First-principles data

r2SCAN predicts that NbZr₂NaN₄ (Cmmm, orthorhombic) has a V/N of 11.7 A^3/atom.
r2SCAN gives Na2ThTi3O9 (P21/c) a V/N of 11.3 A^3/atom.
r²SCAN+rVV10 predicts that SiS₂ (silicon(IV) sulfide) (P2₁/c, monoclinic) has a V/N of 22.9 A^3/atom. In experiments on SiS2 (I-42d), the volume is 21.34 Å³/atom (diffraction).
r2SCAN predicts that MgBCH (P2/c, monoclinic) has a V/N of 9.6 A^3/atom.
PBE predicts that LiMoN2 (R3m) has a V/N of 9.7 A^3/atom.
r2SCAN gives Pd₅RaP₃ (Cmcm, orthorhombic) a V/N of 17.9 A^3/atom.
r2SCAN predicts that Y₂CTe (R3̄m, rhombohedral) has a V/N of 22.4 A^3/atom.
r²SCAN+rVV10 gives Ga₂HgSe₂ (P3̄m1, trigonal) a V/N of 25.8 A^3/atom.
r2SCAN gives Li2RhH3 (Immm) a V/N of 8.5 A^3/atom.
r2SCAN gives TiS₂ (titanium disulphide) (R3m, rhombohedral) (ISPIN = 1) a V/N of 20.3 A^3/atom. Measurements on TiS2 (C2/m) find a volume of 39.12 Å³/atom (diffraction).
r2SCAN predicts that SrMgZn4P4 (P21/m) has a V/N of 18.9 A^3/atom.
r²SCAN+U predicts that ZnCr2O4 (Fd-3m) has a V/N of 10.3 A^3/atom. Experimentally, it has a volume of 10.32 Å³/atom (298 K, diffraction).
HSE06 gives TlGaS2 (I-4m2) a V/N of 23.5 A^3/atom.
r2SCAN gives Ti₂H₃ (Pn3̄m, cubic) (ISPIN = 1) a V/N of 8.3 A^3/atom.
r2SCAN gives InNi₃N (Pm3̄m, cubic) a V/N of 11.3 A^3/atom.
r²SCAN+rVV10 gives PdHf₂ (I4/mmm, tetragonal) a V/N of 19.0 A^3/atom. Experiment gives PdHf2 (I4/mmm) a volume of 19.48 Å³/atom (diffraction).
r²SCAN+rVV10 predicts that Al₄BaO₇ (Pnma, orthorhombic) has a V/N of 13.2 A^3/atom.
r²SCAN+rVV10 predicts that K₃VS₄ (tripotassium tetrathiovanadate) (Pnma, orthorhombic) has a V/N of 26.9 A^3/atom. As measured, K3VS4 (Pnma) has a volume of 27.56 Å³/atom (diffraction).
rev-vdW-DF2 predicts that Hg₃O (C2/c, monoclinic) has a V/N of 24.7 A^3/atom.
r²SCAN+rVV10 gives NiAs-type titanium(II) telluride (P6₃/mmc, hexagonal) a V/N of 21.1 A^3/atom. Experiment gives it a volume of 20.34 Å³/atom (diffraction).
r2SCAN gives ScCuPbS₃ (P2₁/m, monoclinic) a V/N of 20.8 A^3/atom.
HSE06+D3 predicts that IBr (Cmcm) has a V/N of 35.7 A^3/atom.
PBEsol gives Zn₃Ni₂Y (P6/mmm, hexagonal) a V/N of 14.8 A^3/atom.
r2SCAN gives TiOsIrGa (F-43m) a V/N of 14.1 A^3/atom.
r²SCAN+rVV10 gives Li₂SiCl₆ (P3̄1m, trigonal) a V/N of 18.9 A^3/atom.
vdW-DF3-opt2 predicts that GeAsTe (P3̄m1, trigonal) has a V/N of 25.4 A^3/atom.
r2SCAN gives SnP2S7 (C2) a V/N of 27.9 A^3/atom.
r2SCAN gives Ru₃Th₂Li (R3̄m, rhombohedral) a V/N of 18.4 A^3/atom.
HSE06 predicts that Li₂BeC₂N₄ (P4₂/nnm, tetragonal) has a V/N of 12.0 A^3/atom.
r2SCAN predicts that BiY₂O₂ (I4/mmm, tetragonal) has a V/N of 20.2 A^3/atom.
r2SCAN gives RaLiCl₃ (P4/mbm, tetragonal) a V/N of 24.3 A^3/atom.
r2SCAN gives B2 ScMg (Pm-3m) a V/N of 23.2 A^3/atom.